First-principles data

boron nitride (BN) in F-43m / PBE0 / theoretical smallest direct gap 11.23 eV; vs measured: BN (hexagonal (layered), P63/mmc): smallest direct gap 6.42 eV (film, 300 K, photocurrent excitation spectroscopy)
NbWCo6 in P-6m2, spins ferromagnetic / DFT (PBE) / heat of formation -0.11 eV atom⁻¹
W3SnS6Se2 in Pm / GFN1-xTB (tight binding) / average DOS within approximately ±0.4 eV of the Fermi level 0.145 states/eV per atom
MnFe3 in P4/mmm / rSCAN / net spin moment 2.18 Bohr magnetons per atom
Al5PAs4 in Cm / PET-OMat-S+D3(BJ) (machine-learned potential) / lowest zone-center optical phonon frequency (negative if imaginary) 79.35 cm⁻¹
Pt2Si in Fm-3m / r2SCAN meta-GGA / theoretical band gap Eg 0.00 eV
NbWO4 in Pmn2_1, +3.6% biaxial strain in (001), no Poisson relaxation / DFT (PBE) / theoretical band gap Eg 0.00 eV
selenospinel CuRh2Se4, +1% biaxial strain in (110), no Poisson relaxation / DFT (PBE) (remark: doubtful: the average over energy may be far from the value at the Fermi level itself, and can even change the other way) / average DOS within approximately ±0.4 eV of the Fermi level 0.453 states/eV per atom
Sc3In2Al3N8 in C2/m, +2.25% shear strain between [100] and [010] / PET-OMat-S (machine-learned potential) / strain energy 2.664 meV atom⁻¹ / stress in shear 3.517 GPa
Ru3Ni in P-6m2 / r2SCAN meta-GGA / bulk modulus K 300 GPa
MnCl2 in C2/m, +2% uniaxial strain along [100] / DFT-LDA / theoretical band gap Eg 1.41 eV
GeSi9 in I-4 / PET-OMat-S (machine-learned potential) / bulk modulus K 84 GPa
B2 RhAl in Pm-3m / DFT-LDA / average DOS within approximately ±0.2 eV of the Fermi level 0.253 states/eV per atom / G_Hill 103.7 GPa / VRH Young's modulus 269.7 GPa / elastic modulus C11 331.5 GPa / elastic modulus C12 172.7 GPa / elastic modulus C44 123.9 GPa
Cd2SeTe in R3m, biaxially strained by +2% in the (0001) plane / bond-order (force field) / volume per atom 31.4 A^3/atom
pyrargyrite silver orthothioantimonite, at 1.5 GPa / HSE06 hybrid DFT / theoretical band gap Eg 1.48 eV; vs measured: Ag3SbS3 (R3c) at ambient pressure: band gap 1.77 eV (single crystal, thermal gap from intrinsic conductivity, conductivity vs temperature)
In2TaVO8 in Amm2, +1.2% uniaxial strain along [010] / MACE-MPA-0 (machine-learned potential) / volume per atom 14.9 A^3/atom
AlBAs2, isolated sheet / DFT (PBEsol) / heat of formation 0.47 eV atom⁻¹
NbReS2Te2 in Pm / DFT (PBEsol) / average DOS within approximately ±0.4 eV of the Fermi level 0.451 states/eV per atom
sulvanite (Cu3VS4) / MACE-MPA-0+D3(BJ) (machine-learned potential) / lowest zone-center optical phonon frequency (negative if imaginary) 94.32 cm⁻¹
antimony tritelluride (Sb2Te3), isolated sheet / r2SCAN+D3(BJ) / VBM depth below vacuum 4.95 eV
Pb5S4Se in I4/mmm, at 3 GPa / DFT-LDA / a-axis length 4.107 Å / lattice parameter c 29.03 Å / D_calc 8.434 g cm⁻³ / ⟨dNN⟩ 2.880 Å / min. Pb–1NN distance 2.865 Å / maximum first-shell bond length around lead 2.968 Å
AuAg3In in R3m, biaxially strained by +3% in the (0001) plane / DFT (PBEsol) / a-axis length 3.060 Å / lattice parameter c 34.12 Å / D_calc 11.45 g cm⁻³ / ⟨dNN⟩ 2.855 Å / min. In–1NN distance 2.948 Å / maximum first-shell bond length around indium 3.060 Å
Zr7P4O8 in P-1, +1.5% [010] uniaxial strain, lateral dimensions fixed / SevenNet-0 (machine-learned potential) / strain energy 1.139 meV atom⁻¹ / longitudinal stress in uniaxial tension (+) or compression (−) 1.445 GPa
AuCu5Sn4Bi2 in Cm / r2SCAN meta-GGA / heat of formation 0.03 eV atom⁻¹